| Formula | Symmetry | System | experimental value | Theory | Remark | Result |
|---|---|---|---|---|---|---|
| Co2Ni3Cu3 | #99 | - | - | DFT (PBEsol) | doubtful | magnetic moment 0.6 μB per atom |
| LaOs3Pb2 | P6/mmm | - | - | r2SCAN meta-GGA | doubtful | magnetic moment 0.4 μB per atom |
| AuSbSe2 | #156 | - | - | DFT (PBE) | - | formation energy 0.0 eV per atom |
| PdAuSn8 | C222 | +3% uniaxial strain along [010] | - | DFT (PBE) | - | density of states within about 0.2 eV of the Fermi level 0.388 states/eV per atom |
| SnGeSiO6 | P2 | - | - | DFT (PBE) | - | electron effective mass 0.48 electron masses |
| Na2FeO3 | #36 | - | - | r²SCAN+rVV10 | doubtful: it includes the strain energy of another functional's geometry | formation energy -1.7 eV per atom |
| Al2PAs | #115 | - | - | PET-MAD-S 1.6 (machine-learned potential) | - | volume 22 Å³ per atom |
| zinc-blende CuCl | F-43m | started as zinc blende | formation enthalpy = -134.7 kJ/mol (zincblende, 298 K) | PET-MAD-S 1.6 (machine-learned potential) | - | formation energy -0.6 eV per atom |
| TiGeSi2N4O2 | #1 | - | - | DFT (PBE) | - | lattice constant a 5.096 Å; lattice constant b 5.511 Å; lattice constant c 5.529 Å; density 3.185 g/cm³; mean distance to the nearest neighbour 1.712 Å; shortest distance from Ge to its first shell of neighbours 1.787 Å |
| CaV2O6 | #12 | under uniaxial strain of +0.5% in the [001] direction | - | DFT (PBEsol) | - | longest distance from O to its first shell of neighbours 1.995 Å |
| rock salt ScN | - | under uniaxial strain of -2.4% in the [110] direction | unstrained ScN (Fm-3m): volume = 11.46 Å³/atom (diffraction) | DFT (PBEsol) | - | volume 11 Å³ per atom |
| α-Ti3AlC2 | - | - | - | PET-OMat-S (machine-learned potential) | - | formation energy -0.8 eV per atom |
| HfZr | #187 | (0001) biaxial strain, ε = +3% | - | DFT (PBEsol) | without LO-TO splitting | highest zone-center phonon 144 cm⁻¹ |
| WSSe | Cm | -1.6% biaxial strain in the (100) plane | - | PBE+D3(BJ) | - | hole mass (harmonic mean over directions) 0.846 m_e; energy relative to the unstrained cell 8.317 meV/atom; mean in-plane stress, positive in tension -4.493 GPa |
| FeCoNi2 | Pmm2 | +1% uniaxial strain along [001], other dimensions held | - | DFT (PBE) | - | magnetic moment 1.4 μB per atom |
| tetragonal Mn3Ga | - | - | ordered moment = 3.29 μB (D0_22, for Mn, 2b site, total magnitude, tilted 21 deg from c-axis, neutron diffraction) | revPBE | - | density of states within about 0.2 eV of the Fermi level 0.802 states/eV per atom; mean Fermi velocity 2.963 10⁵ m/s; spin polarisation near the Fermi level -49.87 %; largest spin moment on one atom 2.651 μB |
| rock salt HfN | #225 | - | formation enthalpy = -373.6 kJ/mol (298 K, Kubaschewski thermochemical tables) | DFT-LDA | - | formation energy -2.2 eV per atom |
| TaNbRu6 | #123 | - | - | r2SCAN meta-GGA | - | lattice constant a 3.883 Å; lattice constant c 7.723 Å; density 12.55 g/cm³; mean distance to the nearest neighbour 2.738 Å; shortest distance from Ru to its first shell of neighbours 2.737 Å; longest distance from Ru to its first shell of neighbours 2.746 Å |
| Mo5Cr2 | #69 | - | - | MACE-MPA-0 (machine-learned potential) | - | bulk modulus 299 GPa |
| HfZr2Nb2N5 | #107 | - | - | SevenNet-l3i5 (machine-learned potential) | - | bulk modulus 267 GPa |
| VCuBr2F | #10 | - | - | PET-OMat-S (machine-learned potential) | - | volume 22 Å³ per atom |
| Ca2Nb2O7 | Fd-3m | - | a = 10.34 Å (diffraction); Ca2Nb2O7 (phase not stated): density = 4.496 g/cm³ (from XRD lattice parameters) | DFT (PBEsol) | - | lattice constant a 10.40 Å; density 4.459 g/cm³; mean distance to the nearest neighbour 2.047 Å; shortest distance from Ca to its first shell of neighbours 2.252 Å; longest distance from Ca to its first shell of neighbours 2.252 Å |
| LaLuAl2O6 | #51 | (010) biaxial strain, ε = -3.6% | - | DFT (PBE) | - | longest distance from Lu to its first shell of neighbours 2.311 Å; strain normal to the (010) plane 2.065 % |
| Sn | #194 | - | - | DFT-LDA | - | density of states within about 0.2 eV of the Fermi level 0.047 states/eV per atom |
| WMoSe2Te2 | P3m1 | +1% biaxial strain in the (0001) plane | - | rev-vdW-DF2 | - | hole mass (harmonic mean over directions) 1.008 m_e; energy relative to the unstrained cell 2.487 meV/atom; mean in-plane stress, positive in tension 1.768 GPa |
| HfTiS4 | #164 | (0001) biaxial strain, ε = +1% | - | PBE+D3(BJ) | without LO-TO splitting | highest zone-center phonon 348 cm⁻¹ |
| Gd6Ti2B5 | #166 | - | - | PBE+U | - | magnetic moment 3.6 μB per atom |
| Ba3Zr2HfO9 | P-3m1 | - | - | PW91 | - | hole mass (harmonic mean over directions) 1.225 m_e |
| Li2InSn | #225 | - | - | SevenNet-l3i5 (machine-learned potential) | - | volume 20 Å³ per atom |
| Sr2ZrNbO6 | #87 | (100) biaxial strain, ε = +1.2% | - | DFT-LDA | - | density of states within about 0.2 eV of the Fermi level 0.228 states/eV per atom; energy relative to the unstrained cell 3.956 meV/atom; mean in-plane stress, positive in tension 3.929 GPa |
| ZrHfN2 | Pmmn | on the lattice of ZrTiN2 | - | DFT (PBE) | - | mean distance to the nearest neighbour 2.196 Å; mean distance from the Hf site to its 6 nearest neighbours 2.202 Å |
| Al3NPAs | #156 | - | - | PET-OMat-S (machine-learned potential) | - | formation energy -0.5 eV per atom |